crystal	space group	case	functional	remark	result	experiment
scandium indium aluminum nitride Sc₂In₃AlN₆	#10	Ge-on-In substitution (Ge_In) (site 1 of 2), 1 in 6	r²SCAN	-	calculated largest Eg near the Fermi energy 0.359 eV; calculated ε(lowest unoccupied) − ε(highest occupied) 0.000 eV	-
Co3NiSi2	Pmn21	Ir substituting for Co (site 2 of 3), 1 in 12	PBEsol+DMFT	-	largest screened d-shell local moment in the paramagnetic phase 0.380 Bohr magnetons; largest equal-time local magnetic moment of any d shell 1.420 Bohr magnetons	-
Zr6MoRh	I4/mmm	(100) surface, 7.0 Å film	GGA-PBEsol	-	work function Φ 4.05 eV	-
CdSn2As2	R-3m	(11-20) surface, 8.1 Å film	GGA-PBEsol	-	surface energy per unit area 0.59 J/m^2	-
U₂SbN₂(112̄0) surface	#164	5.7 Å film	rev-vdW-DF2+SOC	doubtful: the cells may be in different spin or electronic states, so their differences needn't come from the stated change	magnetization M 0.40 Bohr magnetons per atom	-
Sc2CrC2	C2/m	(001) surface, 16.5 Å film	HSE03	doubtful: it includes the strain energy of another functional's geometry	surface energy per unit area 2.14 J/m^2	-
tantalum vanadium oxide Ta₂VO₆	#162	(112̄0) surface, 7.7 Å film	PBEsol+SOC	doubtful: it includes the strain energy of another functional's geometry	surface energy per unit area 1.25 J/m^2	-
ruthenium cobalt silicide Ru₃Co₅Si₈	#146	-	r²SCAN	-	unit cell dimension a 6.405 Å; c-axis lattice parameter 15.70 Å	-
ordered MoSe₀.₅Te₁.₅	#1	Cl-on-Se substitution (Cl_Se) (site 1 of 2), 1 in 4	r²SCAN+rVV10	-	net spin magnetization integrated over the cell 1 Bohr magnetons; maximum site-projected spin moment 0.592 Bohr magnetons	-
hexagonal tungsten silicide	#180	Rh-on-Si substitution (Rh_Si), 1 in 18	HSE	doubtful: it includes the strain energy of another functional's geometry	energy of substitution 0.21 eV	-
Si3C2Ge	P2	-	r²SCAN	doubtful: the average over energy may be far from the value at the Fermi level itself, and can even change the other way	N(E) within ~0.4 eV of EF 0.073 states/eV per atom	-
chalcopyrite AISe	#122	Hg-on-In substitution (Hg_In), 1 in 10	r²SCAN	-	energy of substitution 1.82 eV	-
Ba2ZnAl2	Immm	(010) surface, 6.8 Å film	r²SCAN	doubtful	N(E) within ~0.2 eV of EF 0.841 states/eV per atom	-
Zr-Ti-Cu-Ag compound Zr₂Ti₂CuAg	#6	-	r²SCAN	-	N(E) within ~0.4 eV of EF 0.748 states/eV per atom; mixing enthalpy with respect to I4mm ZrTiAg and I4mm ZrTiCu 23.73 meV per atom	-
PtSbS	P213	-	BEEF-vdW	-	N(E) within ~0.4 eV of EF 0.433 states/eV per atom	-
Ta₄CN(010) surface	#12	7.7 Å film	HSE	-	calculated band gap Eg 0.00 eV	-
V2CdBr6	-	Ti substituting for V in a sheet, 1 in 10	r²SCAN	-	ionization potential (IP) 4.68 eV	-
tetradymite-type Bi₂Se₂Te	-	Cl-on-Te substitution (Cl_Te), 25% Cl	HSE06+D3(BJ)	-	calculated largest Eg near the Fermi energy 0.605 eV; calculated ε(lowest unoccupied) − ε(highest occupied) 0.000 eV	undoped Bi2Se2Te (alloy, R-3m): band gap 0.25 eV (ARPES at 10-80 K)
KIO₂F₂ (potassium difluorodioxoiodate)	#29	(100) surface, 8.3 Å film	r²SCAN+D4	-	surface energy per unit area 0.31 J/m^2	-
TaW₂S₄Se₂	-	vanadium-on-Ta substitution in a sheet, 1 in 5	r²SCAN	doubtful	net spin magnetization integrated over the cell 1.027 Bohr magnetons	-
lanthanum palladium nickel boride LaPdNi₃B	#191	Co-on-Ni substitution (Co_Ni), 1 in 18	PET-OMat-S (machine-learned potential)	-	energy of substitution 0.33 eV	-
Sc-Pt-Ga-Al compound Sc₃PtGa₂Al₃	#189	(101̄0) surface, 17.3 Å film	r²SCAN	-	surface energy per unit area 1.74 J/m^2	-
Zr2InAl	I4/mmm	Si substituting for Al, 1 in 8	GGA-PBEsol	-	N(E) within ~0.4 eV of EF 0.668 states/eV per atom	-
PtAuGa2	-	(110) film, about 9 Å thick (on the ordered crystal's own axes), with In for the outermost Ga	HSE	-	calculated band gap Eg 0.00 eV	-
La₈Sb₅Te	#82	-	AM05	-	N(E) within ~0.4 eV of EF 0.954 states/eV per atom	-
SrGa4O7	C2/c	Zn substituting for Ga (site 1 of 2), 1 in 8	OFR2	-	net spin magnetization integrated over the cell 1 Bohr magnetons; maximum site-projected spin moment 0.377 Bohr magnetons	-
Pt3NiAl5	P3m1	-	MS-PBEl	-	N(E) within ~0.4 eV of EF 0.522 states/eV per atom	-
trigonal silver fulminate (AgNCO)	-	P-on-C substitution (P_C), 1 in 6	HSE	doubtful: a missing or small moment may come from starting with too little spin, or none	calculated largest Eg near the Fermi energy 1.426 eV; calculated ε(lowest unoccupied) − ε(highest occupied) 0.000 eV; net spin magnetization integrated over the cell 0.000 Bohr magnetons; maximum site-projected spin moment 0.000 Bohr magnetons	-
Ti3WSi8	C222	neutral Si vacancy (next to 5 Si, 3 Ti and 2 W), 24-atom cell	r²SCAN	-	N(E) within ~0.4 eV of EF 0.388 states/eV per atom	-
famatinite-type Cu₃AsSe₄	-	Cr-on-As substitution (Cr_As), 1 in 4	HSE	-	N(E) within ~0.4 eV of EF 0.241 states/eV per atom; degree of spin polarisation around EF 5.16 %; net spin magnetization integrated over the cell 1.701 Bohr magnetons; maximum site-projected spin moment 2.994 Bohr magnetons	-
Mg-Pt-Pd compound MgPt₅Pd₂	#12	-	HSE	-	N(E) within ~0.4 eV of EF 0.673 states/eV per atom	-
cobalt nitride Co₈N	#225	(111) surface, 8.2 Å film	HSE	doubtful: it includes the strain energy of another functional's geometry	surface energy per unit area 1.78 J/m^2	-